Computed values

cubic Zn$_3$N$_2$ (zinc nitride) (space group Ia$\bar{3}$), Cd substituting for Zn (CdZn), 1 out of 24; HSE06; calculated largest gap near E$_F$ 0.814 eV; calculated gap between the highest occupied and lowest unoccupied levels 0.814 eV; vs lab value: Zn3N2 (cubic anti-bixbyite, Ia-3): optical gap = 1.35 eV (film, optical transmittance and reflectance)
hexagonal CsZnAs (space group P$\bar{6}$m2), neutral Zn vacancy (VZn), 36-atom simulation cell; RS-DDH (remark: doubtful); calculated largest gap near E$_F$ 0.447 eV; total magnetization of the cell 2 μB
triclinic SrGe$_2$O$_5$ (space group P$\bar{1}$), Sb substituting for Ge (SbGe) (site 1 of 3), 1 out of 8; LDA; calculated largest gap near E$_F$ 1.900 eV; calculated gap between the highest occupied and lowest unoccupied levels 0.000 eV
orthorhombic BaMg$_2$S$_3$ (space group Immm), Se substituting for S (SeS) (6-fold site), 1 out of 27; LDA; calculated largest gap near E$_F$ 1.841 eV; calculated gap between the highest occupied and lowest unoccupied levels 1.841 eV